{"compound": "BiTiSbO₆", "space_group": "P312", "method": "r²SCAN + spin-orbit coupling", "r2SCAN gap with the coupling [eV]": 2.08}
{"compound": "ScVO₂(SeO₃)₂", "space_group": "P2₁/c", "method": "r²SCAN + spin-orbit coupling", "r2SCAN gap with the coupling [eV]": 2.78}
{"compound": "Ag₃Cl₂F", "space_group": "Cmc2₁", "method": "r²SCAN + spin-orbit coupling", "r2SCAN gap with the coupling [eV]": 1.01}
{"compound": "Rb₂HgI₂F₂", "space_group": "I4/mmm", "method": "r²SCAN + spin-orbit coupling", "r2SCAN gap with the coupling [eV]": 2.11}
{"compound": "PtSiP", "space_group": "Pbca", "method": "r²SCAN + spin-orbit coupling", "r2SCAN gap with the coupling [eV]": 0.25}
{"compound": "LiTl₃O₂", "space_group": "C2/m", "method": "r²SCAN + spin-orbit coupling", "r2SCAN gap with the coupling [eV]": 0.94}
{"compound": "Rb2TiO3", "space_group": "Cmce", "method": "r²SCAN + spin-orbit coupling", "r2SCAN gap with the coupling [eV]": 4.46}
{"compound": "MgZn₂O₃", "space_group": "P3̄m1", "method": "r²SCAN + spin-orbit coupling", "r2SCAN gap with the coupling [eV]": 2.61, "experiment": "MgZn2O3 (alloy, P63mc): band gap = 3.99 eV (film, optical transmission)"}